Computed values

According to GGA-PBEsol, CePt5 (P6/mmm) has a lattice constant a of 5.323 Å, a lattice constant c of 4.372 Å, a density of 17.27 g/cm³ and a mean distance to the nearest neighbour of 2.733 Å. Measurements on CePt5 (P6/mmm) find a = 5.378 Å (polycrystal, X-ray diffraction).

According to PBEsol+SOC, Ti3Cu4 (I4/mmm) (+2% equibiaxial strain in (001)) has a density of states within about 0.2 eV of the Fermi level of 0.545 states/eV per atom, a largest spin moment on one atom of 0.242 μB and a largest orbital moment on one atom, in size of 0.003 μB. As measured, unstrained Ti3Cu4 (I4/mmm) has an ordered moment of 0.17 μB (single crystal, for Ti, 5 K, single-crystal neutron diffraction).

At the GGA-PBEsol level, TiSi3C4 (Amm2) (+2% equibiaxial strain in (001)) shows an energy relative to the unstrained cell of 8.620 meV/atom and a mean in-plane stress, positive in tension of 6.201 GPa.

At the PET-MAD-S 1.6 (machine-learned potential) level, Ga5AlP3As3 (P3m1) shows a volume of 21.5 Å³/atom.